ordered Sn0.2Si0.8C (space group R3m), +3% uniaxial deformation along [11-20] / GGA-PBEsol / lattice constant c 39.07 Å / ρ 4.157 g/cm³ / average nearest-neighbor distance 1.905 Å / shortest C–X distance (X in the first shell) 1.847 Å / distance from carbon to the furthest atom in its first coordination sphere 2.061 Å / mean lateral strain ε_lat -0.504 %
Mg3SeTe2 (space group P3m1) / GGA-PBEsol (remark: doubtful) / lattice constant c 21.77 Å
MgSn4O5 (space group R3m) / GGA-PBE (remark: doubtful) / lattice constant c 59.95 Å
Y2Sc2InN5 (space group R3m), under biaxial strain of -4.5% in the (11-20) plane / GGA-PBE / lattice constant c 38.65 Å / ρ 6.111 g/cm³ / average nearest-neighbor distance 2.236 Å / shortest Sc–X distance (X in the first shell) 2.183 Å / distance from scandium to the furthest atom in its first coordination sphere 2.340 Å / ε_zz (z normal to the (11-20) plane) 2.933 %
V5CN4 (space group R-3m), under biaxial strain of -1% in the (11-20) plane / r2SCAN meta-GGA / lattice constant c 35.25 Å / ρ 6.250 g/cm³ / average nearest-neighbor distance 2.022 Å / shortest N–X distance (X in the first shell) 2.023 Å / distance from nitrogen to the furthest atom in its first coordination sphere 2.109 Å / ε_zz (z normal to the (11-20) plane) 0.739 %
Sr2FeTaO6 (space group P4/mmm), +0.5% uniaxial deformation along [100] / r2SCAN meta-GGA / lattice constant c 8.088 Å / ρ 6.621 g/cm³ / average nearest-neighbor distance 2.109 Å / shortest O–X distance (X in the first shell) 1.955 Å / distance from oxygen to the furthest atom in its first coordination sphere 2.089 Å / mean lateral strain ε_lat -0.120 %
Ti5SiN8 (space group I-4), +1% uniaxial strain along [100] / GGA-PBE / lattice constant c 6.948 Å / ρ 3.648 g/cm³ / shortest Si–X distance (X in the first shell) 1.776 Å / distance from silicon to the furthest atom in its first coordination sphere 1.778 Å / mean lateral strain ε_lat -0.468 %
LaIr3 (space group R-3m), +2% uniaxial strain along [1-100] / r2SCAN meta-GGA / lattice constant c 26.53 Å / ρ 15.89 g/cm³ [experimental value: unstrained LaIr3 (rhombohedral PuNi3 type, R-3m): a = 5.32, c = 26.34 Å (hexagonal setting, diffraction)]
Sr2ZrNbO6 (space group I4/m), under biaxial strain of -2.4% in the (100) plane / GGA-PBE / lattice constant c 8.087 Å / ρ 5.648 g/cm³ / average nearest-neighbor distance 2.137 Å / shortest O–X distance (X in the first shell) 1.989 Å / distance from oxygen to the furthest atom in its first coordination sphere 2.107 Å / ε_zz (z normal to the (100) plane) 2.107 %
WMoN2 (space group P3m1), -3% biaxial strain in the (10-10) plane / GGA-PBE / lattice constant c 6.161 Å / ρ 10.86 g/cm³ / average nearest-neighbor distance 1.968 Å / shortest W–X distance (X in the first shell) 1.963 Å / distance from tungsten to the furthest atom in its first coordination sphere 2.082 Å / ε_zz (z normal to the (10-10) plane) 5.501 %
ordered Cd0.5Zn0.5S (space group P-4m2), -1.5% uniaxial deformation along [100] / GGA-PBE / lattice constant c 5.801 Å / ρ 4.396 g/cm³ / average nearest-neighbor distance 2.416 Å / shortest Zn–X distance (X in the first shell) 2.370 Å / distance from zinc to the furthest atom in its first coordination sphere 2.378 Å / mean lateral strain ε_lat 0.466 %
AgCoAl (space group R3m) / GGA-PBE (remark: doubtful) / lattice constant c 18.97 Å
NaLiTaNbO6 (space group R3), -1% biaxial strain in the (10-10) plane / GGA-PBE / lattice constant c 13.79 Å / ρ 5.760 g/cm³ / average nearest-neighbor distance 1.974 Å / shortest Ta–X distance (X in the first shell) 1.909 Å / distance from tantalum to the furthest atom in its first coordination sphere 2.123 Å / ε_zz (z normal to the (10-10) plane) 0.635 %
PbF2 (space group P41212) / GGA-PBEsol (remark: doubtful) / lattice constant c 8.036 Å
La4Zr3O12 (space group R-3), +1.6% biaxial strain in the (10-10) plane / GGA-PBE / lattice constant c 27.38 Å / ρ 6.227 g/cm³ / average nearest-neighbor distance 2.162 Å / shortest O–X distance (X in the first shell) 2.069 Å / distance from oxygen to the furthest atom in its first coordination sphere 2.455 Å / ε_zz (z normal to the (10-10) plane) -1.165 %
In2NP (space group P3m1), +0.8% biaxial strain in the (10-10) plane / r2SCAN meta-GGA / lattice constant c 6.428 Å / ρ 5.544 g/cm³ / average nearest-neighbor distance 2.279 Å / shortest N–X distance (X in the first shell) 2.180 Å / distance from nitrogen to the furthest atom in its first coordination sphere 2.305 Å / ε_zz (z normal to the (10-10) plane) -0.744 %
CoNi2Si6 (space group I4/mmm), -1% uniaxial strain along [100] / GGA-PBE / lattice constant c 16.29 Å / ρ 4.867 g/cm³ / average nearest-neighbor distance 2.320 Å / shortest Si–X distance (X in the first shell) 2.312 Å / distance from silicon to the furthest atom in its first coordination sphere 2.762 Å / mean lateral strain ε_lat 0.305 %
bulk Janus 3R-MoSSe, +1% uniaxial deformation along [11-20] / PBE+D3(BJ) / lattice constant c 18.35 Å / ρ 6.225 g/cm³ / average nearest-neighbor distance 2.441 Å / shortest S–X distance (X in the first shell) 2.401 Å / distance from sulfur to the furthest atom in its first coordination sphere 2.408 Å / mean lateral strain ε_lat -0.226 %
MgZnSi2As4 (space group I-4), -2.4% uniaxial deformation along [110] / r2SCAN meta-GGA / lattice constant c 11.03 Å / ρ 4.167 g/cm³ / average nearest-neighbor distance 2.393 Å / shortest Si–X distance (X in the first shell) 2.352 Å / distance from silicon to the furthest atom in its first coordination sphere 2.370 Å / mean lateral strain ε_lat 0.672 %
Fe4CoNi3 (space group P4mm), -1.2% biaxial strain in the (100) plane / GGA-PBEsol / lattice constant c 14.33 Å / ρ 8.982 g/cm³ / average nearest-neighbor distance 2.407 Å / shortest Fe–X distance (X in the first shell) 2.407 Å / distance from iron to the furthest atom in its first coordination sphere 2.558 Å / ε_zz (z normal to the (100) plane) 0.825 %
BaMn2Bi2 (space group I4/mmm), +3.6% biaxial strain in the (100) plane / GGA-PBEsol / lattice constant c 14.66 Å / ρ 7.736 g/cm³ / average nearest-neighbor distance 2.957 Å / shortest Mn–X distance (X in the first shell) 2.772 Å / distance from manganese to the furthest atom in its first coordination sphere 3.126 Å / ε_zz (z normal to the (100) plane) -2.400 % [experimental value: unstrained BaMn2Bi2 (ThCr2Si2-type tetragonal, I4/mmm): a = 4.49, c = 14.687 Å (300 K, powder XRD)]
CuCrO2 (space group R-3m), at 6 GPa / GGA-PBE (remark: doubtful) / lattice constant c 17.52 Å [experimental value: CuCrO2 (delafossite 3R, R-3m) at ambient pressure: a = 2.977, c = 17.111 Å (300 K, hexagonal setting, powder XRD)]
Ge3C (space group P3m1), +2.4% biaxial strain in the (10-10) plane / GGA-PBEsol / lattice constant c 12.36 Å / ρ 5.455 g/cm³ / average nearest-neighbor distance 2.155 Å / shortest C–X distance (X in the first shell) 2.007 Å / distance from carbon to the furthest atom in its first coordination sphere 2.195 Å / ε_zz (z normal to the (10-10) plane) -1.681 %
Al2NP (space group R3m), -0.5% uniaxial strain along [1-100] / r2SCAN meta-GGA / lattice constant c 17.36 Å / ρ 2.750 g/cm³ / average nearest-neighbor distance 2.022 Å / shortest P–X distance (X in the first shell) 2.242 Å / distance from phosphorus to the furthest atom in its first coordination sphere 2.336 Å / mean lateral strain ε_lat 0.120 %
InGa2As3 (space group P3m1), under biaxial strain of -0.8% in the (10-10) plane / GGA-PBEsol / lattice constant c 10.01 Å / ρ 5.460 g/cm³ / average nearest-neighbor distance 2.467 Å / shortest As–X distance (X in the first shell) 2.432 Å / distance from arsenic to the furthest atom in its first coordination sphere 2.615 Å / ε_zz (z normal to the (10-10) plane) 0.592 %
Si3Sb4 (space group P63/m), +3% uniaxial deformation along [1-100] / GGA-PBEsol / lattice constant c 4.305 Å / ρ 4.260 g/cm³ / average nearest-neighbor distance 2.627 Å / shortest Si–X distance (X in the first shell) 2.608 Å / distance from silicon to the furthest atom in its first coordination sphere 2.677 Å / mean lateral strain ε_lat -0.862 %
mixed-valence perovskite CsAuI3, under biaxial strain of +1.2% in the (100) plane / GGA-PBE / lattice constant c 12.66 Å / ρ 5.185 g/cm³ / average nearest-neighbor distance 2.981 Å / shortest I–X distance (X in the first shell) 2.619 Å / distance from iodine to the furthest atom in its first coordination sphere 2.697 Å / ε_zz (z normal to the (100) plane) -0.890 % [experimental value: unstrained CsAuI3 (tetragonal distorted perovskite, I4/mmm): a = 8.285, c = 12.085 Å (single crystal, 298 K, single-crystal X-ray diffraction)]
ordered In0.2Ga0.8Sb (space group R3m), under biaxial strain of -1% in the (0001) plane / GGA-PBEsol / lattice constant c 53.99 Å / ρ 5.677 g/cm³ / average nearest-neighbor distance 2.656 Å / shortest Ga–X distance (X in the first shell) 2.637 Å / distance from gallium to the furthest atom in its first coordination sphere 2.653 Å / ε_zz (z normal to the (0001) plane) 0.508 %
RuNiGe4 (space group R-3m), under biaxial strain of -1% in the (10-10) plane / r2SCAN meta-GGA / lattice constant c 20.00 Å / ρ 7.816 g/cm³ / average nearest-neighbor distance 2.462 Å / shortest Ni–X distance (X in the first shell) 2.437 Å / distance from nickel to the furthest atom in its first coordination sphere 2.498 Å / ε_zz (z normal to the (10-10) plane) 1.412 %
BiFeO3 (space group R3c), +1% biaxial strain in the (10-10) plane / DFT-LDA / lattice constant c 13.19 Å / ρ 9.428 g/cm³ / average nearest-neighbor distance 1.998 Å / shortest O–X distance (X in the first shell) 1.901 Å / distance from oxygen to the furthest atom in its first coordination sphere 1.956 Å / ε_zz (z normal to the (10-10) plane) -0.984 % [experimental value: unstrained BiFeO3 (R3c): a = 5.58, c = 13.857 Å (powder X-ray diffraction); unstrained BiFeO3 (perovskite, R3c): density 8.331 g/cm³ (from unit-cell volume)]
Ga3V3N8 (space group P-6), +0.8% uniaxial deformation along [11-20] / GGA-PBEsol / lattice constant c 3.132 Å / ρ 4.370 g/cm³ / average nearest-neighbor distance 1.790 Å / shortest V–X distance (X in the first shell) 1.731 Å / distance from vanadium to the furthest atom in its first coordination sphere 1.869 Å / mean lateral strain ε_lat -0.302 %
LuVAg (space group Fmm2) / GGA-PBEsol (remark: doubtful) / lattice constant c 11.26 Å